Simulation summary

Measurements on InSb (F-43m) find a volume of 34.12 Å³/atom (diffraction). Within r2SCAN+SOC, NaCl-type indium antimonide is found to have a volume of 28 Å³ per atom.
WRe2SnTe8 [Pm] (pressure: 4 GPa) was studied in PBE+D3(BJ), where its volume equals 23 Å³ per atom.
In experiments on MnSnO3 (R-3) at ambient pressure, the volume is 12.02 Å³/atom (diffraction). LiNbO3-type manganese metastannate (pressure: 2.5 GPa) was studied in rigid-ion Morse (force field), where its volume equals 12 Å³ per atom.
Within DFT (PBEsol), ZrVPd2Si4 [P4/mmm] is found to have a volume of 14 Å³ per atom.
Experimentally, Th2Zn (I4/mcm) has a volume of 27.33 Å³/atom (diffraction). Th2Zn [I4/mcm] was studied in PET-OMat-S (machine-learned potential), where its volume equals 27 Å³ per atom.
Within MACE-MPA-0 (machine-learned potential), Ba3Ag2 [R-3] (uniaxial [11-20] strain of +2%) is found to have a volume of 42 Å³ per atom.
Within DFT (PBE), ordered Mg0.5Cd0.5Te [P3m1] is found to have a volume of 35 Å³ per atom.
PbSi4C7 [P-6] (pressure: 3 GPa) was studied in PBE+D3(BJ), where its volume equals 13 Å³ per atom.
Within r2SCAN meta-GGA, ordered Ge0.75Si0.25 [P-4m2] is found to have a volume of 22 Å³ per atom.
Within PET-OMAD-S (machine-learned potential), Ga4P2SbAs [Cm] (+1.2% biaxial strain in the (001) plane) is found to have a volume of 23 Å³ per atom.
Within DFT (PBE), Pb2NbSnO6 [P4/mmm] is found to have a volume of 14 Å³ per atom.
Within DFT (PBEsol), ordered Ta0.5Nb0.5O2 [Cmmm] (pressure: 5 GPa) is found to have a volume of 11 Å³ per atom.